{"compound": "HP1-silicon disulfide", "method": "r2SCAN+D3(BJ)", "volume [Å3/atom]": 23, "measured": "SiS2 (I-42d): volume = 21.34 Å³/atom (diffraction)"}